First-principles data

Y5P [R-3m] / SevenNet-l3i5 (machine-learned potential) / atomic volume: 30 A^3/atom
Co5Pd [P4/mmm], +3% biaxial strain in the (110) plane / SevenNet-l3i5 (machine-learned potential) / atomic volume: 12 A^3/atom
W4NbMo5 [P4/mmm] / PET-OMat-S (machine-learned potential) / atomic volume: 16 A^3/atom
YSc2SnC [P4/mmm] / hybrid DFT (HSE06) / atomic volume: 20 A^3/atom
ZrCo2Ge3 [I4/mmm] / PET-OMat-S (machine-learned potential) / atomic volume: 16 A^3/atom
Li2PbSnS2Se2 [P2], (001) in-plane biaxial strain of -1.5% / hybrid DFT (HSE06) / atomic volume: 24 A^3/atom
Nb3WCo2Ge3 [Amm2] / DFT (PBEsol) / atomic volume: 15 A^3/atom
C14H8Hg2I4S6 [P-1], (001) in-plane biaxial strain of +0.75% / PET-OMat-S+D3(BJ) (machine-learned potential) / atomic volume: 18 A^3/atom [measured: unstrained C14H8Hg2I4S6 (P-1): volume = 17.91 Å³/atom (100 K, diffraction)]
RuGe [C2/m], -2% uniaxial strain parallel to [001] / PET-OMAD-S (machine-learned potential) / atomic volume: 15 A^3/atom
Pb4Sn2Se5Te [P3m1], at 6 GPa / MACE-MPA-0 (machine-learned potential) / atomic volume: 27 A^3/atom
In4N2PAs [Pm] / DFT (PBEsol) / atomic volume: 20 A^3/atom
AuSbSe [C2/m], at 4 GPa / MACE-MPA-0 (machine-learned potential) / atomic volume: 25 A^3/atom
ZnIn2GeN4 [I-42m] / DFT (r2SCAN) / atomic volume: 13 A^3/atom
Mg2B3 [C2/m] / hybrid DFT (HSE06) (remark: doubtful: the cell's symmetry or starting geometry may have kept it from a lower structure) / atomic volume: 14 A^3/atom
MoNi7 [Fm-3m] / DFT (PBEsol) / atomic volume: 11 A^3/atom
Ge5SnSe4Te2 [Pmm2] / PET-OMAD-S (machine-learned potential) / atomic volume: 24 A^3/atom
In2Ga3AlAs6 [C222], (001) in-plane biaxial strain of +3% / hybrid DFT (HSE06) / atomic volume: 25 A^3/atom
C12H16Cl2AuN4O2 [P-1], at 2 GPa / HSE06+D3(BJ) / atomic volume: 9 A^3/atom
PtFe6Ni7 [P4/mmm] / EAM (force field) / atomic volume: 11 A^3/atom
Ir8Li3CuGe4 [I4/mmm] / DFT (r2SCAN) / atomic volume: 13 A^3/atom
Na6CdSn2 [C2/m], at 4 GPa / PET-OMat-S (machine-learned potential) / atomic volume: 25 A^3/atom
Mg3VNi4 [R-3m] / SevenNet-0 (machine-learned potential) / atomic volume: 13 A^3/atom
Sr2Pd4ZnGe3 [P-4m2] / hybrid DFT (HSE06) / atomic volume: 20 A^3/atom
MgB2GeO6 [R-3] / DFT-LDA / atomic volume: 9 A^3/atom
TaRu4NiAl2 [R-3m] / r²SCAN+rVV10 / atomic volume: 14 A^3/atom
Ge3Bi2Te6 [R3m], at 4 GPa / r²SCAN+rVV10 / atomic volume: 28 A^3/atom [measured: Ge3Bi2Te6 (R3m) at ambient pressure: volume = 28.37 Å³/atom (diffraction)]
LuHI2 [P63/mmc] / HSE06+D3 (remark: doubtful: the cell may not be fully relaxed) / atomic volume: 26 A^3/atom
LaCrO3 [R-3c], -1.5% biaxial strain in the (10-10) plane / DFT (PBEsol) / atomic volume: 11 A^3/atom [measured: unstrained LaCrO3 (R-3c): volume = 11.79 Å³/atom (diffraction)]
MgHgZnS3 [P3m1] / DFT-LDA / atomic volume: 22 A^3/atom
C10H5ClO3 [P-1] / rVV10 / atomic volume: 11 A^3/atom [measured: volume = 10.99 Å³/atom (100 K, diffraction)]
monoclinic ZrO2 / DFT (r2SCAN) / atomic volume: 12 A^3/atom [measured: volume = 11.74 Å³/atom (diffraction)]
Ca3Ag2Ga [P4/mmm], (100) in-plane biaxial strain of +1% / DFT (r2SCAN) / atomic volume: 25 A^3/atom